Simulation summary

NiPr2Ge3 in P6/mmm, no. 191 by DFT (r2SCAN) => density 7.19 g/cm³, energy above competing phases -15 meV/atom, states at Fermi level 0.40 per eV per atom
K2Si4O9 in P-1, (011) surface by HSE06, as a correction to r²SCAN => electron affinity by HSE06 -0.81 eV, ionisation energy by HSE06 at the most stable face 5.38 eV
Mo5GdO8 (011) in P2_1/c, no. 14 by DFT (r2SCAN) => surface energy 1.3 J/m²
NiCo2Ge2 in Pmma, no. 51 by DFT (r2SCAN) => bulk modulus 191 GPa
barium monofluorophosphate (BaPO3F) in P2_1/c, no. 14 by DFT (r2SCAN) => shear modulus 24 GPa, Young's modulus 62 GPa
CoCrO4 in Cmcm, (011) surface, on: cation by r²SCAN+U => adsorption energy of H2O on a metal or metalloid ion -1.05 eV, adsorption energy of NH3 on a metal or metalloid ion -1.29 eV, adsorption energy of H2O on a metal or metalloid ion less that of NH3 0.24 eV
FeNi7 in Fm-3m by DFT (r2SCAN) => shear modulus 105 GPa, Young's modulus 271 GPa
lanthanum yttriate (LaYO3) in Ibca, no. 73 by derived from a search for surface states (r²SCAN) => share of the crystal's semilocal gap that the face keeps 78 %
Ti2ON2 in P1, no. 1 by hybrid DFT (HSE06) => complexity factor of the electrons in HSE06 1, electron mass in HSE06, in the lightest direction 0.78 mₑ, electron mass in HSE06, in the heaviest direction 0.86 mₑ, least vertical distance from the electrons' band to the next, near its edge, in HSE06 0.72 eV, assured complexity factor of the electrons in HSE06 1, assured density-of-states mass of the electrons in HSE06 0.80 mₑ
FeTe8S7O32 in P1, no. 1 by DFT (r2SCAN) (remark: the magnetic order is undecided) => net moment 0.1 μB per atom
CdZn2Se3 in Cc by r²SCAN+rVV10 => energy of formation -0.8 eV per atom
V4MgO10 in P2_1/m, no. 11 by DFT (r2SCAN) => bulk modulus 77 GPa
scheelite-type lead tungsten oxide in I4_1/a, no. 88 by hybrid DFT (HSE06) => calculated band gap 4.4 eV [observed: band gap = 4.7 eV (thermoluminescence and photocurrent)]
KZnInSe3 in Cmcm by hybrid DFT (HSE06) => calculated least direct gap 1.88 eV, calculated band gap with spin-orbit coupling 1.73 eV
ScBiSe in Pnma, no. 62 by hybrid DFT (HSE06) => calculated least direct gap 1.12 eV, calculated band gap with spin-orbit coupling 0.40 eV
Cd2Cu3O5 (041) in Cmmm, no. 65 by DFT (r2SCAN) (remark: may be polar) => surface energy 0.8 J/m²
ZrHf2N2 in R-3m, no. 166 by r²SCAN+rVV10 => volume 14 Å³ per atom
MnFe2Sn3 in Cmmm by DFT (r2SCAN) => largest atomic moment 3.27 μB, magnetisation 0.79 T, size of the spin polarisation at Fermi level 14 %, lead of parallel spins over the best other order 9 meV per magnetic atom
Co24Ni5 in I-43m by DFT (r2SCAN) => energy of formation 0.1 eV per atom
Ni5B2 in C2/c, (100) surface, no spin by DFT (r2SCAN) => work function 4.1 eV
Sn15AuTe16 in R3m, no. 160 by r²SCAN+rVV10 => shear modulus 19 GPa, Young's modulus 47 GPa
chalcopyrite AISe in I-42d, no. 122 by r²SCAN+rVV10 => elongation of the equilibrium shape 1.2, flatness of the equilibrium shape 1, share of the equilibrium shape on its main form of face 43 %, mean surface energy of the equilibrium shape 0.47 J/m², formation energy of a 5 nm particle -0.394 eV per atom, sphericity of the equilibrium shape 0.93
Zr2GeTe in P6_3/mmc, no. 194, ISPIN = 1 by DFT (r2SCAN) => energy of formation -0.9 eV per atom
Rh4B in P4/mbm, no spin by DFT (r2SCAN) => calculated band gap 0.0 eV
InZrNi2 in P6_3/mmc, no. 194 by DFT (r2SCAN) => density 8.45 g/cm³, cohesive energy 4.77 eV/atom, states at Fermi level 0.622 per eV per atom
Ti2ZrGe (120) in P4_2/n, no. 86 by DFT (r2SCAN) => work function 3.5 eV
Na2Ti3O7 in P21/m by DFT (PBEsol) => mean surface energy of the equilibrium shape 0.58 J/m², share of the equilibrium shape on its main form of face 39 %, flatness of the equilibrium shape 1.41, elongation of the equilibrium shape 1.21, sphericity of the equilibrium shape 0.82, formation energy of a 5 nm particle -2.767 eV per atom
Te2O5 in P21, (001) surface by HSE06, as a correction to r²SCAN+rVV10 => ionisation energy by HSE06 8.20 eV, electron affinity by HSE06 at the most stable face 4.80 eV
Ca2Hf7O16 in R-3 by DFT (r2SCAN) => volume 12 Å³ per atom [observed: volume = 12.21 Å³/atom (diffraction)]
Nb5Sr4O15 (111) in C2/m, no. 12 by r²SCAN+rVV10 => surface energy 1.3 J/m²
V36MoRh17C18 in P-6m2 by DFT (r2SCAN) => energy of formation -0.5 eV per atom
NbTi5C3 in C2/m, no. 12, ISPIN = 1 by DFT (r2SCAN) => energy of formation -0.7 eV per atom